{"formula": "SrHfSi₃O₉", "sg": "P6̄c2", "case": "V(Sr)", "xc": "DD-RSH-CAM", "remark": "further charges may be stable", "ε(-/2-) − Ev [eV]": 2.80, "Ec − ε(-/2-) [eV]": 6.14}
{"formula": "cubic BaF2", "sg": "Fm-3m", "case": "S on F's site", "xc": "r²SCAN with HSE06 band edges", "remark": "further charges may be stable", "zero-phonon transition energy for hole capture by the q = -1 defect [eV]": 4.73, "structural relaxation energy after a defect of charge -1 captures a hole [eV]": 1.16, "mean energy of the phonons coupled to hole capture by a centre of charge -1 [meV]": 31, "lower bound to the Huang-Rhys S factor for hole capture at a centre in charge state -1": 37.3, "classical nonradiative hole-trapping barrier (defect charge -1 before capture) [eV]": 2.75, "luminescence band maximum for radiative capture of a hole by the defect with charge -1 [eV]": 3.57}
{"formula": "cristobalite-like GeSe2", "sg": "I-42d", "case": "Se on Ge's site", "xc": "r²SCAN+rVV10 with HSE06 band edges", "photoluminescence linewidth at 300 K for recombination of a valence-band hole with the defect in charge state -1 [eV]": 0.39}
{"formula": "ordered Hg₀.₅Cd₀.₅Te", "sg": "P4̄m2", "case": "V(Hg)⁰, mercury-rich environment", "xc": "r²SCAN+rVV10", "unrelaxed formation energy E_f [eV]": 2.09, "change in net magnetisation [μ_B]": 0.0}
{"formula": "Ti4CN3", "sg": "P2/c", "case": "(010) surface, ending in Ti2N2 over Ti2CN", "xc": "r2SCAN", "isotropic surface stress f (tensile positive) [N/m]": 1.3}
{"formula": "Ba₉In₄N(001) surface", "sg": "I4/m", "case": "Ba₉In₄N termination above Ba₉In₄N", "xc": "r2SCAN", "isotropic surface stress f (tensile positive) [N/m]": 0.3}
{"formula": "CrWN2", "sg": "Amm2", "xc": "r2SCAN", "net magnetization [μ_B/atom]": 0.0}
{"formula": "c-indium sesquioxide", "case": "Fᵢ-Fᵢ associate", "xc": "HSE06", "remark": "F_i–F_i(0) can rearrange into a lower defect; F_i–F_i can rearrange into a lower defect; F_i can rearrange into a lower defect", "pair binding energy (neutral pair from neutral constituents, > 0 is attractive) [eV]": 0.12}
{"formula": "Rb₂ThF₆", "sg": "P6̄2m", "case": "Hᵢ", "xc": "r²SCAN with HSE06 band edges", "ε(+/-) − Ev [eV]": 5.93, "Ec − ε(+/-) [eV]": 2.80}
{"formula": "CuGa₃As₂Te₂", "sg": "P4̄m2", "case": "Hᵢ, in the growth limit that most favours this defect", "xc": "r²SCAN+rVV10 with HSE06 band edges", "formation energy at the VBM for charge state +1 [eV]": 1.57, "formation energy at the VBM for charge state -1 [eV]": 2.39}
{"formula": "α-quartz silicon(IV) oxide", "sg": "P3₂21", "case": "Hᵢ-S(O) associate", "xc": "PBE0", "remark": "the host may rearrange around S_O–H_i(+2)", "ε(2+/+) − Ev [eV]": 0.54}
{"formula": "SrB2S4", "sg": "P21/c", "case": "S vacancy, site 4e at 0.37 0.6 0.83", "xc": "r²SCAN with HSE06 band edges", "remark": "further charges may be stable", "ε(2+/0) − Ev [eV]": 1.66, "Ec − ε(2+/0) [eV]": 2.17, "ε(0/-) − Ev [eV]": 2.33, "Ec − ε(0/-) [eV]": 1.50, "ε(-/2-) − Ev [eV]": 3.52, "Ec − ε(-/2-) [eV]": 0.31}
{"formula": "cinnabar mercury(II) telluride", "case": "small electron polaron", "xc": "r²SCAN+rVV10", "remark": "no self-trapped carrier was found", "trapping energy E_trap [eV]": 0.00}
{"formula": "Ag₂SnTeSe₂", "sg": "Cmc2₁", "case": "V(Ag), in the growth limit that most favours this defect", "xc": "r²SCAN+rVV10 with HSE06 band edges", "energy of defect formation with the Fermi level at the gap centre [eV]": 0.39}
{"formula": "K₄B₁₀O₁₅(OH)₄(111̄) surface", "sg": "C2/c", "case": "K termination above a half-occupied layer of K₂H₂ and O, from the bulk band edges", "xc": "r2SCAN", "valence band maximum below the vacuum level [eV]": 5.8}
{"formula": "CuAl₀.₂₅In₀.₇₅Se₂", "sg": "I4̄2d", "case": "random-alloy phase", "measured": "CuAl0.25In0.75Se2 (alloy, I-42d): band gap = 1.2 eV (film, optical transmission)", "xc": "HSE06", "theoretical Eg (with SOC) [eV]": 1.02, "theoretical band gap bowing parameter [eV]": 0.38}